{"compound": "cubic Rb3Bi", "space_group": "Fm-3m", "method": "DFT-PBEsol", "arithmetic mean of the Voigt and Reuss shear moduli [GPa]": 5.44, "modulus of elasticity (Hill average) [GPa]": 14.05, "elastic stiffness constant C11 [GPa]": 13.46, "elastic stiffness constant C12 [GPa]": 10.05, "elastic stiffness constant C44 [GPa]": 11.22, "Poisson's ratio νH in the Hill approximation": 0.291}
{"compound": "tetragonal BaZrPb6", "space_group": "P4/mmm", "method": "PET-OMat-S (machine-learned potential)", "arithmetic mean of the Voigt and Reuss shear moduli [GPa]": 13.49, "modulus of elasticity (Hill average) [GPa]": 36.10, "elastic stiffness constant C11 [GPa]": 49.69, "elastic stiffness constant C12 [GPa]": 28.18, "elastic stiffness constant C13 [GPa]": 30.56, "elastic stiffness constant C33 [GPa]": 56.18}
{"compound": "cubic ZnZrF6", "system": "keeping the NiZrF6 lattice", "method": "MACE-MPA-0 (machine-learned potential)", "arithmetic mean of the Voigt and Reuss shear moduli [GPa]": 34.67, "modulus of elasticity (Hill average) [GPa]": 92.85, "elastic stiffness constant C11 [GPa]": 203.8, "elastic stiffness constant C12 [GPa]": 42.32, "elastic stiffness constant C44 [GPa]": 18.07, "Poisson's ratio νH in the Hill approximation": 0.339}
{"compound": "cubic AlN", "space_group": "Fm-3m", "measured": "AlN (P63mc): shear modulus = 137 GPa (ceramic, 298 K), Young's modulus = 310 GPa (ceramic, 99.8% purity)", "method": "vdW-DF2", "arithmetic mean of the Voigt and Reuss shear moduli [GPa]": 185.7, "modulus of elasticity (Hill average) [GPa]": 435.1, "elastic stiffness constant C11 [GPa]": 341.3, "elastic stiffness constant C12 [GPa]": 160.3, "elastic stiffness constant C44 [GPa]": 299.3}
{"compound": "AlIn2GaAs2Bi2", "space_group": "Pmm2", "method": "PET-MAD-S 1.6 (machine-learned potential)", "arithmetic mean of the Voigt and Reuss shear moduli [GPa]": 24.10, "modulus of elasticity (Hill average) [GPa]": 61.72, "Poisson's ratio νH in the Hill approximation": 0.280, "speed of sound (longitudinal, polycrystalline) [km/s]": 3.577, "polycrystalline shear wave velocity [km/s]": 1.976, "θD from the mean sound velocity [K]": 210.8}
{"compound": "rhombohedral FePd4", "space_group": "R-3m", "method": "MACE-MPA-0 (machine-learned potential)", "arithmetic mean of the Voigt and Reuss shear moduli [GPa]": 55.27, "modulus of elasticity (Hill average) [GPa]": 147.9, "elastic stiffness constant C11 [GPa]": 241.6, "elastic stiffness constant C12 [GPa]": 114.3, "elastic stiffness constant C13 [GPa]": 96.72, "elastic stiffness constant C33 [GPa]": 275.4}
{"compound": "tetragonal Fe4CoPd5", "space_group": "P4/mmm", "method": "PET-OMat-S (machine-learned potential)", "arithmetic mean of the Voigt and Reuss shear moduli [GPa]": 75.05, "modulus of elasticity (Hill average) [GPa]": 191.3, "elastic stiffness constant C11 [GPa]": 273.2, "elastic stiffness constant C12 [GPa]": 35.38, "elastic stiffness constant C13 [GPa]": 108.3, "elastic stiffness constant C33 [GPa]": 222.1}
{"compound": "Hf8C5", "space_group": "R-3m", "method": "SevenNet-0 (machine-learned potential)", "arithmetic mean of the Voigt and Reuss shear moduli [GPa]": 78.96, "modulus of elasticity (Hill average) [GPa]": 207.0, "elastic stiffness constant C11 [GPa]": 301.1, "elastic stiffness constant C12 [GPa]": 123.8, "elastic stiffness constant C13 [GPa]": 128.2, "elastic stiffness constant C33 [GPa]": 278.3}
{"compound": "CaF2-type PtAl2", "method": "PET-OMat-S (machine-learned potential)", "arithmetic mean of the Voigt and Reuss shear moduli [GPa]": 20.01, "modulus of elasticity (Hill average) [GPa]": 57.15, "elastic stiffness constant C11 [GPa]": 151.0, "elastic stiffness constant C12 [GPa]": 122.6, "elastic stiffness constant C44 [GPa]": 25.24}
{"compound": "monoclinic ordered Sn0.5Si0.5O2", "space_group": "Pc", "method": "DFT (LDA)", "arithmetic mean of the Voigt and Reuss shear moduli [GPa]": 25.02, "modulus of elasticity (Hill average) [GPa]": 60.50, "Poisson's ratio νH in the Hill approximation": 0.209, "speed of sound (longitudinal, polycrystalline) [km/s]": 4.214, "polycrystalline shear wave velocity [km/s]": 2.556}
{"compound": "tetragonal HfZrMoN3", "space_group": "I4mm", "method": "MACE-MPA-0 (machine-learned potential)", "arithmetic mean of the Voigt and Reuss shear moduli [GPa]": 108.1, "modulus of elasticity (Hill average) [GPa]": 288.4, "elastic stiffness constant C11 [GPa]": 453.2, "elastic stiffness constant C12 [GPa]": 249.5, "elastic stiffness constant C13 [GPa]": 190.5, "elastic stiffness constant C33 [GPa]": 439.9}
{"compound": "orthorhombic OsSe2", "space_group": "Pnnm", "method": "DFT-r2SCAN", "arithmetic mean of the Voigt and Reuss shear moduli [GPa]": 101.9, "modulus of elasticity (Hill average) [GPa]": 251.3, "Poisson's ratio νH in the Hill approximation": 0.232, "speed of sound (longitudinal, polycrystalline) [km/s]": 5.311, "polycrystalline shear wave velocity [km/s]": 3.136}
{"compound": "rhombohedral Mg2Cu3O5", "space_group": "R3m", "method": "SevenNet-0 (machine-learned potential)", "arithmetic mean of the Voigt and Reuss shear moduli [GPa]": 22.35, "modulus of elasticity (Hill average) [GPa]": 62.97, "elastic stiffness constant C11 [GPa]": 170.5, "elastic stiffness constant C12 [GPa]": 110.6, "elastic stiffness constant C13 [GPa]": 83.64, "elastic stiffness constant C33 [GPa]": 147.4}
{"compound": "orthorhombic TiVSi4", "space_group": "Amm2", "method": "PET-MAD-S 1.6 (machine-learned potential)", "arithmetic mean of the Voigt and Reuss shear moduli [GPa]": 98.56, "modulus of elasticity (Hill average) [GPa]": 239.7, "Poisson's ratio νH in the Hill approximation": 0.216, "speed of sound (longitudinal, polycrystalline) [km/s]": 7.882, "polycrystalline shear wave velocity [km/s]": 4.744, "θD from the mean sound velocity [K]": 658.5}
{"compound": "Cu2InGaO4", "space_group": "P-3m1", "method": "DFT-PBE", "arithmetic mean of the Voigt and Reuss shear moduli [GPa]": 41.68, "modulus of elasticity (Hill average) [GPa]": 113.0, "elastic stiffness constant C11 [GPa]": 171.4, "elastic stiffness constant C12 [GPa]": 78.14, "elastic stiffness constant C13 [GPa]": 94.62}
{"compound": "clausthalite (PbSe)", "measured": "shear modulus = 25.9 GPa (clausthalite), Young's modulus = 65.2 GPa (300 K, from measured sound speeds, ultrasonic pulse-echo), C11 = 123.7 GPa (rock salt, 298 K), C12 = 19.3 GPa (300 K), C44 = 15.91 GPa (298 K)", "method": "DFT-r2SCAN", "arithmetic mean of the Voigt and Reuss shear moduli [GPa]": 30.46, "modulus of elasticity (Hill average) [GPa]": 76.86, "elastic stiffness constant C11 [GPa]": 133.8, "elastic stiffness constant C12 [GPa]": 13.68, "elastic stiffness constant C44 [GPa]": 18.64}
{"compound": "monoclinic Nb3NiSi4", "space_group": "Pm", "method": "MACE-MPA-0 (machine-learned potential)", "arithmetic mean of the Voigt and Reuss shear moduli [GPa]": 72.40, "modulus of elasticity (Hill average) [GPa]": 193.4}
{"compound": "YAl2", "space_group": "Fd-3m", "measured": "C11 = 171 GPa", "method": "PET-OMat-S (machine-learned potential)", "arithmetic mean of the Voigt and Reuss shear moduli [GPa]": 61.52, "modulus of elasticity (Hill average) [GPa]": 145.0, "elastic stiffness constant C11 [GPa]": 163.8, "elastic stiffness constant C12 [GPa]": 30.89, "elastic stiffness constant C44 [GPa]": 58.43, "Poisson's ratio νH in the Hill approximation": 0.179}
{"compound": "spinel MnGa2O4", "measured": "ordered moment = 3.6 μB (spinel, for Mn, Mn2+ on tetrahedral A sites, neutron diffraction)", "method": "DFT-PBEsol", "arithmetic mean of the Voigt and Reuss shear moduli [GPa]": 63.42, "modulus of elasticity (Hill average) [GPa]": 170.3, "maximum local spin moment [μB]": 4.335, "Poisson's ratio νH in the Hill approximation": 0.343, "speed of sound (longitudinal, polycrystalline) [km/s]": 6.803}
{"compound": "orthorhombic AlBAsSb", "space_group": "Pmm2", "method": "PET-OMat-S (machine-learned potential)", "arithmetic mean of the Voigt and Reuss shear moduli [GPa]": 41.51, "modulus of elasticity (Hill average) [GPa]": 105.1, "Poisson's ratio νH in the Hill approximation": 0.266, "Vickers hardness HV from an empirical formula [GPa]": 6.268, "speed of sound (longitudinal, polycrystalline) [km/s]": 5.333, "polycrystalline shear wave velocity [km/s]": 3.012}
{"compound": "GeSi3", "space_group": "P3m1", "method": "GFN1-xTB (tight binding)", "arithmetic mean of the Voigt and Reuss shear moduli [GPa]": 41.50, "modulus of elasticity (Hill average) [GPa]": 106.3, "elastic stiffness constant C11 [GPa]": 144.2, "elastic stiffness constant C12 [GPa]": 54.45, "elastic stiffness constant C13 [GPa]": 42.04, "elastic stiffness constant C33 [GPa]": 162.6}
{"compound": "hexagonal InTe", "space_group": "P63/mmc", "method": "PBE+D3(BJ)", "arithmetic mean of the Voigt and Reuss shear moduli [GPa]": 13.58, "modulus of elasticity (Hill average) [GPa]": 34.26, "elastic stiffness constant C11 [GPa]": 52.12, "elastic stiffness constant C12 [GPa]": 16.87, "elastic stiffness constant C13 [GPa]": 11.01}
{"compound": "cubic ordered Rb0.5K0.5CdF3", "space_group": "Fm-3m", "method": "DFT-PBE", "arithmetic mean of the Voigt and Reuss shear moduli [GPa]": 21.72, "modulus of elasticity (Hill average) [GPa]": 57.56, "elastic stiffness constant C11 [GPa]": 102.5, "elastic stiffness constant C12 [GPa]": 31.05, "elastic stiffness constant C44 [GPa]": 15.38}
{"compound": "NaCl-type TlBr", "measured": "TlBr (Pm-3m): shear modulus = 8.8 GPa, Young's modulus = 23 GPa", "method": "rSCAN", "arithmetic mean of the Voigt and Reuss shear moduli [GPa]": 6.49, "modulus of elasticity (Hill average) [GPa]": 17.55, "elastic stiffness constant C11 [GPa]": 44.88, "elastic stiffness constant C12 [GPa]": 7.06, "elastic stiffness constant C44 [GPa]": 2.55}
{"compound": "Cs4TiGeCl12", "space_group": "R-3m", "method": "DFT-PBE", "arithmetic mean of the Voigt and Reuss shear moduli [GPa]": 4.35, "modulus of elasticity (Hill average) [GPa]": 11.18, "elastic stiffness constant C11 [GPa]": 14.88, "elastic stiffness constant C12 [GPa]": 5.81, "elastic stiffness constant C13 [GPa]": 5.30}
{"compound": "triclinic ordered Ta0.5Nb0.5Sb", "space_group": "P1", "system": "P1-type order, 69% pairs of dissimilar atoms", "method": "PET-OMAD-S (machine-learned potential)", "arithmetic mean of the Voigt and Reuss shear moduli [GPa]": 65.50, "modulus of elasticity (Hill average) [GPa]": 170.0, "ω_max(Γ) of the simulation cell [cm⁻¹]": 254.1, "energy per atom referenced to the Imm2 atomic arrangement [meV per atom]": 0.692, "Poisson's ratio νH in the Hill approximation": 0.298, "speed of sound (longitudinal, polycrystalline) [km/s]": 4.686}
{"compound": "cubic Cu2O", "space_group": "Pn-3m", "measured": "shear modulus = 10.3 GPa (Cu2O type, 293 K, Hill average from single-crystal elastic constants, ultrasonic pulse), Young's modulus = 30.12 GPa, C11 = 116.5 GPa (pulse-echo), C12 = 105 GPa, C44 = 10.9 GPa (4 K, ultrasonic pulse echo), Poisson's ratio = 0.455 (Cu2O type, Hill average from single-crystal elastic constants, ultrasonic pulse)", "method": "PET-OMAD-S (machine-learned potential)", "arithmetic mean of the Voigt and Reuss shear moduli [GPa]": 3.92, "modulus of elasticity (Hill average) [GPa]": 11.63, "elastic stiffness constant C11 [GPa]": 124.9, "elastic stiffness constant C12 [GPa]": 124.3, "elastic stiffness constant C44 [GPa]": 11.72, "Poisson's ratio νH in the Hill approximation": 0.484}
{"compound": "orthorhombic Ag4CuAuIn2", "space_group": "Pmm2", "method": "SevenNet-0 (machine-learned potential)", "arithmetic mean of the Voigt and Reuss shear moduli [GPa]": 11.86, "modulus of elasticity (Hill average) [GPa]": 34.05, "Poisson's ratio νH in the Hill approximation": 0.436, "speed of sound (longitudinal, polycrystalline) [km/s]": 3.159, "polycrystalline shear wave velocity [km/s]": 1.063, "θD from the mean sound velocity [K]": 136.8}
{"compound": "tetragonal KCeTiO4", "space_group": "P4/nmm", "method": "MACE-MPA-0 (machine-learned potential)", "arithmetic mean of the Voigt and Reuss shear moduli [GPa]": 43.41, "modulus of elasticity (Hill average) [GPa]": 111.2, "elastic stiffness constant C11 [GPa]": 159.5, "elastic stiffness constant C12 [GPa]": 40.84, "elastic stiffness constant C13 [GPa]": 60.80, "elastic stiffness constant C33 [GPa]": 117.3}
{"compound": "cubic BaZrO3", "measured": "shear modulus = 103 GPa (cubic perovskite), Young's modulus = 243 GPa, Poisson's ratio = 0.237 (polycrystal, 96% dense, 298 K)", "method": "SevenNet-l3i5 (machine-learned potential)", "arithmetic mean of the Voigt and Reuss shear moduli [GPa]": 88.45, "modulus of elasticity (Hill average) [GPa]": 221.4, "elastic stiffness constant C11 [GPa]": 289.5, "elastic stiffness constant C12 [GPa]": 78.37, "elastic stiffness constant C44 [GPa]": 78.56, "Poisson's ratio νH in the Hill approximation": 0.252}
{"compound": "orthorhombic RuPdZn2", "space_group": "Pmm2", "method": "PET-MAD-S 1.6 (machine-learned potential)", "arithmetic mean of the Voigt and Reuss shear moduli [GPa]": 58.44, "modulus of elasticity (Hill average) [GPa]": 156.4, "Poisson's ratio νH in the Hill approximation": 0.338, "speed of sound (longitudinal, polycrystalline) [km/s]": 4.861, "polycrystalline shear wave velocity [km/s]": 2.404, "θD from the mean sound velocity [K]": 334.2}
{"compound": "Cu2ScGaO4", "space_group": "P-3m1", "method": "MACE-MPA-0 (machine-learned potential)", "arithmetic mean of the Voigt and Reuss shear moduli [GPa]": 45.50, "modulus of elasticity (Hill average) [GPa]": 122.3, "elastic stiffness constant C11 [GPa]": 184.9, "elastic stiffness constant C12 [GPa]": 76.51, "elastic stiffness constant C13 [GPa]": 89.40, "elastic stiffness constant C33 [GPa]": 347.1}